DFT results

When CdHg3S4 (space group P-43m) is calculated with r2SCAN, the volume is 26.0 A^3/atom.

We ran rev-vdW-DF2 on ScPo (space group P6_3/mmc) and found that its volume is 28.1 A^3/atom. In the lab, it shows a volume of 26.50 Å³/atom (diffraction).

When CuAl3W10Ti2 (space group Fmm2) is calculated with EAM (force field), the volume is 16.7 A^3/atom.

When Ni5AuPt4 (space group P4/mmm) is calculated with PBEsol, the volume is 13.0 A^3/atom.